Sr$_4$MgTe$_5$ in R$\bar{3}$m by rev-vdW-DF2 (remark: doubtful: it includes the strain energy of another functional's geometry) => formation energy per atom -1.6 eV/atom
ordered Hf$_{0.5}$Ti$_{0.5}$GeO$_4$ in I$\bar{4}$, at p = 8 GPa by r²SCAN => cell parameter a 4.737 angstrom, c lattice constant 10.24 angstrom, density 7.221 g/cm^3, mean nearest-neighbor separation 1.808 angstrom, minimum distance from Hf to its nearest neighbors 2.081 angstrom, d$_{max}$ from Hf to its first coordination shell 2.228 angstrom
ordered Rb$_{0.2}$Cs$_{0.8}$F in C2/m by GGA-PBEsol => average volume per atom 26 Å³ per atom
TiAlH6 in R-3, on the lattice of CrAlH6 by HSE03 (remark: doubtful: the run may have ended in a false, metastable or unconverged electronic or spin state) => theoretical electronic band gap 0.0 eV
LaNbO4 in C2/m by r²SCAN => average volume per atom 17 Å³ per atom; vs lab value: LaNbO4 (C2/c): volume 13.85 Å³/atom (diffraction)
Ag$_3$In$_2$GaO$_6$ in C2/m by r²SCAN => formation energy per atom -1.3 eV/atom
ordered Zn$_{0.25}$Cd$_{0.75}$Se$_{0.5}$Te$_{0.5}$ in Cmm2 by PET-OMat-S (machine-learned potential) => lowest ω$_{opt}$(Γ) (< 0 if imaginary) 37.17 cm-1, orientation-averaged phonon thermal conductivity at room temperature 3.735 W m-1 K-1, mean κ$_{lat}$ of the monoisotopic crystal at room temperature 3.782 W m-1 K-1
HgCd3S2Se2 in Pmm2, on the lattice of HgMg3S2Se2 by mBJ => theoretical minimum vertical band gap 1.688 eV
Ca2OTe in P4/nmm by r2SCAN-L => average electron effective mass 0.38 m_0
LiFeF6 in R-3, on the lattice of LiOsF6 by rVV10+U => theoretical electronic band gap 1.8 eV
Al$_2$AsBi in C222 by GGA-PBEsol => average electron effective mass 0.04 m_0
GaAl$_2$P$_3$ in P3m1, -2.4% [0001] uniaxial strain by LDA => theoretical electronic band gap 1.3 eV
C$_2$BrNO in P$\bar{1}$ by rVV10 => average volume per atom 18 Å³ per atom
Pd3CuAu2In6 in R-3 by r2SCAN+D3(BJ)+SOC => density of states within about 0.4 eV of the Fermi energy 0.390 states/eV per atom, PdAuIn$_2$–PdCuIn$_2$ mixing energy (P$\bar{3}$m1 endmembers as reference) 8.109 meV/atom
HfTiCN in P2/m by GGA-PBEsol => mean distance between the hafnium site and the 6 closest atoms 2.240 angstrom
zinc-blende tin carbide by GGA-PBEsol => maximum phonon frequency at Γ (simulation cell) 639.5 cm-1
YV$_2$Ga$_2$ in I4/mmm by HSE => lowest ω$_{opt}$(Γ) (< 0 if imaginary) 138.9 cm-1
AuRhTe$_2$ in R$\bar{3}$m by MS1 => average volume per atom 27 Å³ per atom
CuSn$_2$ in Fm$\bar{3}$m by LDA+SOC => formation energy per atom 0.0 eV/atom
CuSnS$_3$ in R$\bar{3}$, -2.25% [0001] uniaxial strain by r2SCAN+D3(BJ) (remark: without LO-TO splitting) => highest phonon wavenumber at q = 0 (without LO–TO splitting) 351 cm-1
MgAl2HfO6 in R3, on the lattice of MgSc2HfO6 by GGA-PBEsol => lowest ω$_{opt}$(Γ) (< 0 if imaginary) 114.4 cm-1, average ε$_∞$ 3.894, orientationally averaged refractive index in the long-wavelength limit 1.973, optical anisotropy Δn (n$_e$ − n$_o$) -0.037
Tl$_3$SbS$_3$ in Cm by LDA => theoretical electronic band gap 0.0 eV; vs lab value: Tl3SbS3 (R3m): band gap 1.48 eV (direct)
MoAu$_2$ in C2/c by SOGGA => theoretical electronic band gap 0.0 eV
Zr$_2$Te in P$\bar{3}$m1 by LDA => average volume per atom 23 Å³ per atom
WMoC2 in Amm2 by GGA-PBEsol => λ$_e$-ph 0.163, mean free path of electrons at room temperature 23.29 nm
Mg$_2$LaCdP$_3$ in P6$_3$/mmc by optB86b-vdW => theoretical electronic band gap 0.4 eV
LaAlSi$_2$ in P$\bar{3}$m1 by HSE => theoretical electronic band gap 0.0 eV
LaH$_2$I in R$\bar{3}$m, under +3% shear between [11$\bar{2}$0] and [1$\bar{1}$00] by HSE06+D3(BJ) => theoretical minimum vertical band gap 3.346 eV, E$_{strain}$ 2.260 meV/atom, tangential stress 1.235 GPa
ordered SnS$_{0.5}$Te$_{1.5}$ in Cm by HSE06+D3(BJ) (remark: doubtful: the gap is so narrow that the bands may be crossed or inverted) => theoretical minimum vertical band gap 0.636 eV
hexagonal iron germanide, (10$\bar{1}$0) biaxial strain, ε = +1.5% by r²SCAN (remark: without LO-TO splitting) => highest phonon wavenumber at q = 0 (without LO–TO splitting) 298 cm-1; vs lab value: unstrained FeGe (cubic B20, P213): highest zone-centre phonon 290 cm⁻¹ (single crystal, far-infrared reflectivity)
Ti$_4$CuInN$_2$ in P$\bar{6}$m2 by rev-vdW-DF2 (remark: doubtful: it includes the strain energy of another functional's geometry) => formation energy per atom -1.1 eV/atom
Mg$_2$HgZn$_3$O$_6$ in P3m1 by PBEsol+D3(BJ) => formation energy per atom -1.7 eV/atom